First-principles data

| formula | space group | system | theory | remark | result | measured |
|---|---|---|---|---|---|---|
| MgCd4O5 | I-4 | -1.5% uniaxial strain along [001] | MACE-MPA-0 (machine-learned potential) | - | V/N 15.9 Å³/atom | - |
| HfZr4 | #71 | (010) biaxial strain, ε∥ = +2%, ε⊥ = 0 | PET-MAD-S 1.6 (machine-learned potential) | - | lowest zone-center optical phonon frequency (negative if imaginary) 72.13 1/cm | - |
| Pt6ZnGa | #65 | - | DFT-PBEsol | - | density of states N(E) averaged over approximately EF ± 0.4 eV 0.922 states/eV per atom; G_VRH 35.76 GPa; Young's modulus (Voigt–Reuss–Hill average) 102.2 GPa; highest Γ-point phonon frequency of the simulation cell 197.9 1/cm; Poisson's ratio (Hill) 0.429; vL (polycrystal) 3.965 km/s | - |
| Ca5OSe4 | #119 | - | DFT (r2SCAN) | - | me* 1.11 m₀ | - |
| BeCdGeS3O | #1 | biaxial ε∥ = -2%, (010) plane | MACE-MPA-0 (machine-learned potential) | - | strain energy 4.949 meV/atom; average of the two in-plane principal stresses (tension taken as positive) -2.108 GPa | - |
| Bi2Se3 | P-3m1 | - | r2SCAN+rVV10 | - | V/N 29.6 Å³/atom | Bi2Se3 (R-3m): volume = 28.38 Å³/atom (diffraction) |
| KCa2InI6 | #146 | - | DFT (r2SCAN) | - | heat of formation -1.68 eV per atom | - |
| InGaAl3N5 | #160 | biaxial ε∥ = -1.5%, (0001) plane | DFT (r2SCAN) | without LO-TO splitting | highest phonon wavenumber at q = 0 (without LO–TO splitting) 874 1/cm | - |
| Cs2SnHgBr6 | R-3 | +2.4% biaxial strain in the (0001) plane | DFT-PBEsol | - | strain energy 3.845 meV/atom; average of the two in-plane principal stresses (tension taken as positive) 0.722 GPa | - |
| A15 Mo3Al | - | - | DFT (LDA) | doubtful: it includes the strain energy of another functional's geometry | heat of formation -0.25 eV per atom | - |
| Cs2MoF5 | #123 | biaxial ε∥ = -1.5%, (001) plane | DFT (LDA) | not the ground state | largest on-site spin moment 2.516 Bohr magnetons | - |
| Pb2MgSSe2 | #44 | - | SevenNet-l3i5 (machine-learned potential) | without LO-TO splitting | highest phonon wavenumber at q = 0 (without LO–TO splitting) 211 1/cm | - |
| GaAl2Sb3 | I-4m2 | - | DFT (r2SCAN) | without LO-TO splitting | highest phonon wavenumber at q = 0 (without LO–TO splitting) 340 1/cm | - |
| AlN | F-43m | +1.2% shear strain between [001] and [110] | hybrid DFT (HSE06) | - | computed smallest valence-to-conduction band gap at the same k-point 5.523 eV; strain energy 0.909 meV/atom; stress in shear 2.333 GPa | AlN (F-43m): smallest direct gap = 5.93 eV (film, spectroscopic ellipsometry) |
| CsRbLi2Se2 | #99 | - | OFR2 | - | heat of formation -1.27 eV per atom | - |
| antiperovskite Mn3SnN | Pm-3m | - | DFT (LDA) | - | computed band gap Eg 0.00 eV | - |